Computed values

- Nb1 Ru3 Ti2 [No. 65]: optB88-vdW calculated band-gap energy 0.00 eV
- MgCu2 [Fd-3m], neutral Mg vacancy, 24-atom cell: AM05 N(E) within ~0.4 eV of E$_F$ 0.353 states/eV per atom
- Ge1 O4 Si1(001) slab [No. 5], 12.7 Å thick film: PBEsol ionization potential (IP) 8.20 eV
- Fe1 Sc1 Ta1(110) slab [No. 69], 4.5 Å thick film: PBEsol (remark: doubtful) avg. NN distance r$_{NN}$ 2.370 angstrom, film thickness t from the outermost nuclear positions 3.779 angstrom, shortest interatomic distance 2.289 angstrom
- GaAlN2, (110) film, about 8 Å thick ({100} on the underlying cubic axes): HSE06 electron affinity (EA) 2.67 eV
- CaZrNP [R3m], (11-20) surface, 5.3 Å film: PBE E$_{surf}$ 1.03 J/m^2
- Ga1 In1 S2, freestanding sheet: PBE+D4 (remark: doubtful) ionization potential (IP) 6.52 eV
- hexagonal NbSi$_2$, Nb-site vanadium, 16.7% V-doped: rSCAN N(E) within ~0.4 eV of E$_F$ 0.324 states/eV per atom
- Ag3 K1 Se2 [No. 12]: PBE atomic volume 24.9 A^3/atom; vs experiment: volume 23.98 Å³/atom (diffraction)
- IrGe [Pnma], (001) surface, 6.3 Å film: r²SCAN+rVV10 (remark: doubtful: it includes the strain energy of another functional's geometry) E$_{surf}$ 1.88 J/m^2
- rutile HfO$_2$(001) slab [No. 136], 9.6 Å thick film: HSE06@PBE calculated minimum direct band gap 5.600 eV; vs experiment: bulk HfO2 (phase not stated): smallest direct gap 5.9 eV
- GaAl5P6 [C222], neutral Al-on-P antisite (next to 3 Al and 1 Ga), 24-atom cell, from the pure elements: SevenNet-0+D3(BJ) (machine-learned potential) ΔE$_f$ 2.71 eV
- Co(001) slab [No. 225], 19.4 Å thick film: PBEsol workfunction 4.76 eV; vs experiment: Co (fcc, Fm-3m): work function 5 eV
- C3 Ta2 Zr1 [No. 164]: PBE N(E) within ~0.4 eV of E$_F$ 0.297 states/eV per atom
- ThCd3, (0001) film, about 10 Å thick: PBEsol cell parameter a 6.734 angstrom, avg. NN distance r$_{NN}$ 3.031 angstrom, thickness between the outermost atoms 7.441 angstrom
- Hf1 N5 Ti4(001) slab [No. 71], 22.7 Å thick film: PBEsol N(E) within ~0.2 eV of E$_F$ 0.424 states/eV per atom